Simulation summary

compound; symmetry; case; expt.; method; remark; result
V3Se; I-42m; -; -; PET-MAD-S 1.6 (machine-learned potential); -; V/N 13.6 Å³ per atom
Zn7Pd; Fm-3m; -; -; DFT (PBEsol); -; V/N 13.8 Å³ per atom
Ne; Im-3m; at 2 GPa; Ne (Fm-3m) at ambient pressure: band gap = 21.69 eV (experimental value quoted from Haensel et al.); r2SCAN meta-GGA; -; calculated E_g (direct) 13.51 eV
Rh7Au; Fm-3m; -; -; HSE12; -; lowest zone-centre optic mode frequency (negative when imaginary) 105.6 cm⁻¹
Mn2B2Al MAB phase; -; -; -; RPA@PBEsol; doubtful: it includes the strain energy of another functional's geometry; ΔE_f -0.42 eV per atom
α-PtTi; -; +4.5% uniaxial strain along [010]; -; WC; -; "spectral reflectance at 589 nm 50.42 %; n at 589 nm 3.406; absorption index k at 589 nm 2.840; n at 193 nm 1.349; absorption index k at 193 nm 2.460"
In6NSb5; Pmmm; -; -; DFT (PBEsol); -; V/N 24.3 Å³ per atom
γ-Ni3Mo; -; +0.8% biaxial strain in the (001) plane; -; MACE-MPA-0 (machine-learned potential); -; "total energy per atom referenced to zero strain 1.883 meV per atom; ⟨σ_∥⟩ (tension positive) 3.118 GPa"
Li2ReCl6; P-31m; -; -; r2SCAN+rVV10; not the ground state; ΔE_f -1.48 eV per atom
VCo; Pm-3m; +1% uniaxial strain along [110], other dimensions held; -; PBEsol+SOC; -; net magnetic moment μ 0.92 μB per atom
NbHf2Te6; C2/m; -; -; rVV10; -; calculated band gap E_g 0.00 eV
NiZr2GeSi; C2/m; +2.4% biaxial strain in the (001) plane, other dimensions held; -; HISS; -; N(E) within ~0.2 eV of E_F 0.397 states/eV per atom